compound & space group & system & lab value & method & remark & formation energy per atom [eV atom⁻¹] \\
\hline
MoSe$_{8}$TiW$_{2}$ & Pmm2 & - & - & PET-MAD-S 1.6 (machine-learned potential) & doubtful: it includes the strain energy of another functional's geometry & -0.77 \\
PtHfSe$_{3}$Te & Pm & sheet, 1L nanosheet & - & PBE+D3(BJ) & - & -0.59 \\
VSSe & P6$_{3}$mc & - & - & MACE-MPA-0 (machine-learned potential) & doubtful: it includes the strain energy of another functional's geometry & -0.76 \\
lutetium sulfide & R$\bar{3}$c & - & - & AM05 & doubtful: it includes the strain energy of another functional's geometry & -2.01 \\
VTa$_{2}$C$_{3}$ & I4/mmm & - & - & TPSS & doubtful: it includes the strain energy of another functional's geometry & -0.63 \\
Ru$_{2}$Y$_{5}$ & C2/c & - & formation enthalpy = -191 kJ/mol (give or take 0.032, by direct-synthesis calorimetry) & DFT (PBEsol) & - & -0.30 \\
Ta$_{2}$NaKO$_{6}$ & R3 & - & - & r2SCAN meta-GGA & - & -2.88 \\
NbTa$_{5}$CN$_{2}$ & P1 & - & - & MACE-MPA-0 (machine-learned potential) & - & -0.78 \\
Al$_{4}$ZrBaSi$_{3}$Ge & Pm & - & - & RPBE & doubtful: it includes the strain energy of another functional's geometry & -0.17 \\
Al$_{2}$GaIn$_{5}$P$_{6}$As$_{2}$ & Cm & - & - & DFT (PBE) & - & -0.30 \\
MoW$_{2}$ & I4/mmm & - & - & MACE-MPA-0 (machine-learned potential) & - & 0.00 \\
PbGeSi & Cm & - & - & r2SCAN meta-GGA & - & 0.24 \\
AuCo$_{3}$ & Pm$\bar{3}$m & - & - & DFT (PBEsol) & - & 0.16 \\
WMoSe4 & Pmmn & sheet, 1 layer & - & DFT (PBE) & doubtful: it includes the strain energy of another functional's geometry & -0.60 \\
yttrium indium oxide & R32 & - & - & DFT-LDA & - & -2.87 \\
hexagonal cadmium sulfide & - & - & formation enthalpy = -162 kJ/mol, or -0.84 eV/atom (α (hexagonal), 298 K) & PBE+D3(BJ) & - & -0.70 \\
In$_{2}$PAs & Cm & - & - & DFT (PBEsol) & - & -0.19 \\
La$_{2}$TeSO$_{2}$ & Aem2 & - & - & MACE-MPA-0 (machine-learned potential) & - & -2.63 \\
Ga$_{2}$In$_{3}$N$_{2}$As$_{3}$ & Cm & - & - & DFT (PBE) & - & -0.03 \\
chalcopyrite copper indium diselenide & - & - & formation enthalpy = -200 kJ/mol & r2SCAN meta-GGA & doubtful: it includes the strain energy of another functional's geometry & -0.56 \\
Ni$_{2}$CeSiGe & I4mm & - & - & r2SCAN meta-GGA & doubtful: it includes the strain energy of another functional's geometry & -0.74 \\
ZnCdSiO$_{4}$ & Imma & - & - & PBE+D3(BJ) & doubtful: it includes the strain energy of another functional's geometry & -1.83 \\
Fe$_{2}$YSi$_{2}$ & I4/mmm & - & - & DFT (PBEsol) & - & -0.76 \\
Al$_{2}$Ga$_{3}$ScN$_{6}$ & Cm & - & - & SevenNet-l3i5+D3(BJ) (machine-learned potential) & - & -1.07 \\